Mg5ZnO6 in P-6m2, hexagonal, +1% (11-20) biaxial strain
functional: PET-OMAD-S (machine-learned potential)
volume: 11 Å³/atom

Cd2HgZnS4 in P3m1, trigonal
functional: r2SCAN
volume: 24 Å³/atom

CuAgZnSiSTe3 in P1, triclinic
functional: rMS-RPBEl
volume: 26 Å³/atom

Ba2CuAuO4 in P4/mmm, tetragonal
functional: r2SCAN
volume: 17 Å³/atom

Cd4BeTe5 in R3m, +1% uniaxial strain along [0001]
functional: PBEsol
volume: 32 Å³/atom

Nb3W5 in Cmmm, orthorhombic
functional: r2SCAN
volume: 17 Å³/atom

LaTaO4 in I41/a
functional: LDA
volume: 13 Å³/atom
measured: LaTaO4 (Cmc21): volume = 13.61 Å³/atom (diffraction)

Ag2HgSiOTe3 in Cm, monoclinic
functional: MACE-MPA-0 (machine-learned potential)
volume: 30 Å³/atom